Computed values

Task: estimate the PET-OMat-S (machine-learned potential) result for MnP (Pnma, orthorhombic) (remark: doubtful: it relaxed to a cell whose proportions differ from the given one's by over 8%).
Answer: volume 12.1 Å³/atom
In the lab, it shows a volume of 12.34 Å³/atom (diffraction).

Q: What does EAM (force field) give for PtAgCuAl (Pmmm, orthorhombic) (remark: doubtful: it relaxed to a cell whose proportions differ from the given one's by over 8%)?
A: The volume is 14.6 Å³/atom.

Q: What does PBEsol give for Hf2WCrN2 (P4mm, tetragonal)?
A: The volume is 12.3 Å³/atom.

Q: What does rigid-ion Morse (force field) give for MgZrO3 (R3c, rhombohedral)?
A: The volume is 11.7 Å³/atom.

Q: What does PBEsol give for BaPbTi2O6 (R3m, rhombohedral)?
A: The volume is 12.5 Å³/atom.

Q: What does PET-MAD-S 1.6 (machine-learned potential) give for Ta2S5 (I4/mmm, tetragonal)?
A: The volume is 33.8 Å³/atom.

Task: estimate the PBEsol result for Na2V3S6Te (P-62m).
Answer: volume 18.2 Å³/atom

Task: estimate the PET-OMat-S (machine-learned potential) result for MnAu2 (I4/mmm, tetragonal) ((001)-plane biaxial strain: +0.8%).
Answer: volume 17.0 Å³/atom

Task: estimate the PET-OMat-S (machine-learned potential) result for La2CoSnO6 (Fm-3m) (at 10 GPa).
Answer: volume 12.1 Å³/atom

Task: estimate the r²SCAN result for Ta3Al3C5 (P6_3/mmc, hexagonal).
Answer: volume 11.1 Å³/atom

Q: What does PET-OMAD-S (machine-learned potential) give for NbTaC2 (R3m, rhombohedral)?
A: The volume is 13.8 Å³/atom.

Q: What does PBE+U give for MgMn7O8 (Cm, monoclinic)?
A: The volume is 13.7 Å³/atom.

Q: What does PBE give for Ba2PbHfO6 (P4/mmm, tetragonal)?
A: The volume is 15.6 Å³/atom.

Task: estimate the rigid-ion Morse (force field) result for ZnSnO3 (R32, rhombohedral).
Answer: volume 11.1 Å³/atom

Q: What does vdW-DF2 give for AlSb (F-43m)?
A: The volume is 32.8 Å³/atom.
As measured, it has a volume of 28.86 Å³/atom (diffraction).

Task: estimate the PBE+U result for AgNiMo2O8 (C2/c, monoclinic).
Answer: volume 11.8 Å³/atom

Q: What does PBEsol give for Fe3CoPt3Ni5 (Pmm2, orthorhombic) ((001)-plane biaxial strain: +3%)?
A: The volume is 12.2 Å³/atom.

Task: estimate the LDA result for Hf3SiO8 (Pmm2, orthorhombic).
Answer: volume 10.3 Å³/atom

Q: What does optB86b-vdW give for TaAl (P-6m2)?
A: The volume is 17.1 Å³/atom.

Task: estimate the vdW-DF-cx result for Sn2Si3Ge5 (Imm2, orthorhombic).
Answer: volume 24.4 Å³/atom

Task: estimate the MEAM (force field) result for MnFe2CoNi8 (C2/m) (+2% uniaxial strain along [100]).
Answer: volume 11.4 Å³/atom

Task: estimate the PBEsol result for HfSiO4 (F-43m, cubic).
Answer: volume 23.0 Å³/atom
Experiment gives HfSiO4 (I41/amd) a volume of 10.73 Å³/atom (diffraction).

Q: What does PET-MAD-S 1.6 (machine-learned potential) give for SnTiO2Se (Pmm2) (at 5 GPa)?
A: The volume is 15.8 Å³/atom.

Task: estimate the PBEsol result for Pb2AsVO6 (Pmm2).
Answer: volume 13.7 Å³/atom